{"compound": "BaSrC2O6", "space_group": "P21/m", "method": "MACE-MPA-0+D3(BJ) (machine-learned potential)", "polycrystalline shear modulus in the Voigt-Reuss-Hill approximation [GPa]": 22.86, "Young's modulus (Voigt–Reuss–Hill average) [GPa]": 60.21, "Γ-point frequency of the computational cell's topmost phonon branch [cm⁻¹]": 1482, "Voigt-Reuss-Hill Poisson ratio ν_VRH": 0.317, "vL (polycrystal) [km s⁻¹]": 4.695, "transverse acoustic velocity vT in polycrystalline form [km s⁻¹]": 2.430}
{"compound": "PbMgSSe", "space_group": "C2/m", "method": "PBEsol", "wavenumber of the lowest-lying optical phonon at the Brillouin zone centre (negative if imaginary) [cm⁻¹]": 29.31, "average high-frequency dielectric constant": 7.418, "polarization-averaged long-wavelength refractive index": 2.724}
{"compound": "HfCoCuSi₂", "space_group": "I4̄m2", "method": "HSE06", "D(E) averaged from about 0.2 eV below to about 0.2 eV above EF [states/eV per atom]": 0.451}
{"compound": "TiNbN₂", "space_group": "Pmm2", "method": "PBEsol", "calculated band-gap energy [eV]": 0.00}
{"compound": "ordered Mg₀.₂₅Cd₀.₅Hg₀.₂₅S₀.₅Se₀.₅", "space_group": "Pm", "method": "PBEsol", "remark": "doubtful", "hole eff. mass (directional harmonic avg.) [m₀]": 0.229}
{"compound": "Co₃Ir₃Ni₂Si₄", "space_group": "I4̄2m", "method": "PBEsol", "D(E) averaged from about 0.4 eV below to about 0.4 eV above EF [states/eV per atom]": 0.877, "polycrystalline shear modulus in the Voigt-Reuss-Hill approximation [GPa]": 66.73, "Young's modulus (Voigt–Reuss–Hill average) [GPa]": 181.8, "Γ-point frequency of the computational cell's topmost phonon branch [cm⁻¹]": 420.4, "energy of mixing ΔE_mix (reference states: Ir₃NiSi₂ and Co₃NiSi₂, both in space group P4̄m2) [meV/atom]": 24.32, "Voigt-Reuss-Hill Poisson ratio ν_VRH": 0.362}
{"compound": "TaAu", "space_group": "P4/nmm", "system": "2 + 2 superlattice", "method": "rMS-RPBEl", "D(E) averaged from about 0.4 eV below to about 0.4 eV above EF [states/eV per atom]": 0.802}
{"compound": "BaMg₂Ag₂", "space_group": "I4/mmm", "method": "HSE06", "remark": "without LO-TO splitting", "maximum zone-center phonon frequency (no LO-TO splitting) [cm⁻¹]": 205}
{"compound": "Ti₂SiN", "space_group": "R3̄m", "method": "HSE06", "formation energy [eV per atom]": -1.16}
{"compound": "RbCs2As", "space_group": "Fm-3m", "method": "AM05", "wavenumber of the lowest-lying optical phonon at the Brillouin zone centre (negative if imaginary) [cm⁻¹]": 37.93, "optical birefringence (extraordinary minus ordinary)": 0.000}
{"compound": "Sc₆Sn₂SiTe₃", "space_group": "C2/m", "system": "at 1 GPa", "method": "r2SCAN", "longest center-to-vertex distance in the Sn coordination polyhedron [angstrom]": 2.875, "(V − V0)/V0 [%]": -1.505}
{"compound": "CaRhSi₃", "space_group": "I4mm", "system": "on the lattice of CaRhGe3", "method": "PBEsol", "phonon-limited in-plane resistivity ρab at 300 K [μΩ·cm]": 42.31, "ρc (phonon-limited, 300 K) [μΩ·cm]": 33.45, "λ": 0.651, "electron mean free path λ (300 K) [nm]": 4.802}
{"compound": "Co₃Ag₂Sn", "space_group": "C2/m", "method": "r2SCAN", "net magnetization [μB/atom]": 0.97}
{"compound": "La4Mg3Ga", "space_group": "R-3m", "method": "BEEF-vdW", "D(E) averaged from about 0.2 eV below to about 0.2 eV above EF [states/eV per atom]": 1.143}
{"compound": "Ta₃Cr", "space_group": "P4/mmm", "system": "+1% biaxial strain in the (100) plane", "method": "r²SCAN+SOC", "volume [Å3/atom]": 16.5}
{"compound": "Ag2HfP2", "space_group": "P-3m1", "method": "HSE06", "wavenumber of the lowest-lying optical phonon at the Brillouin zone centre (negative if imaginary) [cm⁻¹]": 65.17}
{"compound": "YLaSi₂", "space_group": "Pmc2₁", "system": "on the lattice of CaLaSi2", "method": "WC", "calculated band-gap energy [eV]": 0.00}
{"compound": "CoSn₂", "space_group": "I4/mcm", "system": "-3% uniaxial strain along [110]", "method": "PBEsol", "remark": "without LO-TO splitting", "maximum zone-center phonon frequency (no LO-TO splitting) [cm⁻¹]": 235}
{"compound": "Co₂Ni₂GaHg₃", "space_group": "Fmmm", "method": "rev-vdW-DF2", "D(E) averaged from about 0.4 eV below to about 0.4 eV above EF [states/eV per atom]": 0.956, "DOS spin polarization near EF [%]": -30.54, "maximum site-projected spin moment [μ_B]": 0.820}
{"compound": "ZnGa₃Si₄", "space_group": "Imm2", "system": "on the lattice of ZnGa3Al4", "method": "HSEsol", "D(E) averaged from about 0.2 eV below to about 0.2 eV above EF [states/eV per atom]": 0.354}
{"compound": "Ge₃SeTe₂", "space_group": "P3m1", "system": "-1.2% biaxial strain in the (0001) plane", "method": "HSE06", "calculated min. direct gap [eV]": 0.995, "elastic strain energy [meV/atom]": 2.337, "avg. in-plane stress (+ = tension) [GPa]": -1.197}
{"compound": "LaYIn₂Sc₄Te₄", "space_group": "I4mm", "method": "AM05", "D(E) averaged from about 0.4 eV below to about 0.4 eV above EF [states/eV per atom]": 0.915}
{"compound": "Cu₅Ge", "space_group": "Cmmm", "method": "LDA", "volume [Å3/atom]": 11.6}
{"compound": "In₂Ga₃Al₂P₇", "space_group": "R3m", "method": "PBEsol", "transverse acoustic velocity vT in polycrystalline form [km s⁻¹]": 3.316, "elastic-constant Debye temperature TD [K]": 394.1}
{"compound": "In3AlO6", "space_group": "R3", "method": "MACE-MPA-0 (machine-learned potential)", "formation energy [eV per atom]": -2.04}
{"compound": "CdSe", "space_group": "R3m", "experiment": "CdSe (P63mc): volume 28.05 Å³/atom (diffraction)", "method": "PET-MAD-S 1.6 (machine-learned potential)", "volume [Å3/atom]": 28.9}
{"compound": "ordered In₀.₅Ga₀.₂₅Al₀.₂₅P", "space_group": "Cm", "method": "r2SCAN", "volume [Å3/atom]": 22.9}
{"compound": "AgAu₂Cu₉", "space_group": "P3̄m1", "method": "MACE-MPA-0 (machine-learned potential)", "formation energy [eV per atom]": 0.01}
{"compound": "ZrNi₂Ag₃", "space_group": "P6/mmm", "method": "HSE06", "volume [Å3/atom]": 16.7}
{"compound": "SrBePH", "space_group": "P3m1", "system": "on the lattice of CaBePH", "method": "HSE06+BSE", "n(589 nm) with excitonic effects": 3.240}
{"compound": "Pt₃Cu", "space_group": "I4/mmm", "method": "r2SCAN", "ρ [g cm⁻³]": 18.63, "mean nearest-neighbour distance [angstrom]": 2.733, "lattice parameter along the a axis [angstrom]": 3.870, "unit cell dimension c [angstrom]": 7.723, "average nearest-neighbor distance at the 12-coordinate Pt site [angstrom]": 2.734}
{"compound": "Hf₂H₄SeS₃", "space_group": "Cm", "method": "GW (G0W0 from PBEsol)", "calculated band-gap energy [eV]": 2.06}